PET-OMAD-S (machine-learned potential) run on rhombohedral PbLi₂GeCl₆ (space group R3) finished: bulk modulus K = 18 GPa
PBEsol+DMFT run on tetragonal Al₁₀Ni₂ScHf (space group I4/mmm) finished: largest long-lived d-shell local moment in the paramagnetic state = 0.016 Bohr magnetons, maximum equal-time d-shell moment = 0.941 Bohr magnetons, effective mass enhancement = 1.025
GGA-PBEsol run on monoclinic VNb₂Ta₃As₃P₃ (space group C2) finished: ΔEf = -0.80 eV atom⁻¹
r²SCAN run on beta-B₃Si, Cr_B (site 2 of 4), 1 in 24 finished: theoretical widest gap in the density of states around EF = 0.505 eV, theoretical HOMO-LUMO gap = 0.505 eV; vs lab value: undoped B3Si (Imma): band gap = 2.0 eV (diffuse reflectance)
GGA-PBEsol run on tetragonal Cu₂AgY₃(110) slab (space group P4/mmm), 4.9 Å film finished: D(E) averaged from about 0.2 eV below to about 0.2 eV above EF = 1.111 states/eV per atom
HISS run on Nb2CSe2, Si substituting for C in a sheet, 1 in 9 (remark: doubtful: the cells may differ in a second way, such as a distortion that only some of them made, so their differences needn't come from the stated change) finished: D(E) averaged from about 0.4 eV below to about 0.4 eV above EF = 0.090 states/eV per atom
GGA-PBEsol run on trigonal CdTlSbCl₆ (space group P312) finished: cell volume per atom = 30.7 Å3/atom
GGA-PBEsol run on cubic Cd₂AgCe (space group Fm3̄m), Ag_Cd⁰, 32-atom cell, from the pure elements finished: formation energy E_f = 0.26 eV
r²SCAN run on PdPt₂Fe₃, (101)-oriented slab, about 10 Å thick ({301} on the underlying tetragonal axes), with Ag for the outermost Pt finished: D(E) averaged from about 0.2 eV below to about 0.2 eV above EF = 0.584 states/eV per atom, spin polarisation near the Fermi level = -49.22 %, maximum site-projected spin moment = 3.293 Bohr magnetons
MS2 run on Cd5Pb3S2Se2Te4 (space group Fmmm) finished: D(E) averaged from about 0.4 eV below to about 0.4 eV above EF = 0.172 states/eV per atom
LDA run on orthorhombic SnIn (space group Pmmn) finished: D(E) averaged from about 0.2 eV below to about 0.2 eV above EF = 0.469 states/eV per atom, average electron speed at the Fermi level = 10.79 10⁵ m/s
GGA-PBEsol run on tetragonal Zr₄ScN₄ (space group I4/m) finished: D(E) averaged from about 0.4 eV below to about 0.4 eV above EF = 0.361 states/eV per atom
HSE run on tetragonal RhCaGeSi₂ (space group I4mm) (remark: doubtful: it includes the strain energy of another functional's geometry) finished: ΔEf = -0.64 eV atom⁻¹
r2SCAN+SOC run on tetragonal BiIn₂Pt₉ (space group P4/mmm) finished: D(E) averaged from about 0.4 eV below to about 0.4 eV above EF = 0.455 states/eV per atom
HSE12 run on rock-salt PrO, La_Pr, 1 in 16 finished: total spin magnetic moment of the cell = 32.45 Bohr magnetons, maximum site-projected spin moment = 2.195 Bohr magnetons
GGA-PBEsol run on tetragonal NiNb(110) slab (space group P4/mmm), 3.8 Å film finished: surface energy per unit area = 2.40 J/m^2
GGA-PBEsol run on rhombohedral NbZr₄N₅ (space group R3̄m), Nb_Zr⁰ (site 1 of 2), 30-atom cell, from the pure elements finished: formation energy E_f = 1.45 eV
TPSSh run on monoclinic VRbOBr₄ (space group C2) finished: theoretical HOMO-LUMO gap = 1.597 eV
GGA-PBEsol run on monoclinic WCrN₂ (space group Cm), In_Cr, 1 in 8 finished: lattice parameter a = 4.965 angstrom, lattice constant b = 2.881 angstrom, lattice constant c = 5.597 angstrom, avg. dopant–NN distance (6 neighbors) = 2.201 angstrom, volume change per atom = 3.301 %
LDA run on Na2MgSnSe4 (space group I-4), (100) surface, 6.9 Å film finished: ionization potential = 5.70 eV
PET-OMat-S (machine-learned potential) run on orthorhombic GaPd₂GdSi₂ (space group Cmmm) finished: cell volume per atom = 17.1 Å3/atom
r2SCAN+rVV10 run on rhombohedral NiSc₇I₁₂ (space group R3̄), V_Sc⁰ (10-fold site), 40-atom cell finished: total spin magnetic moment of the cell = 1 Bohr magnetons, maximum site-projected spin moment = 0.508 Bohr magnetons
GGA-PBEsol run on InSb-I, Hg_In, 1 in 16 finished: substitution energy E_sub = 0.51 eV
HSE run on monoclinic ordered Ge₀.₈₇₅Si₀.₁₂₅ (space group Pm), V_Si⁰ (site 1 of 2), 32-atom cell finished: theoretical HOMO-LUMO gap = 0.000 eV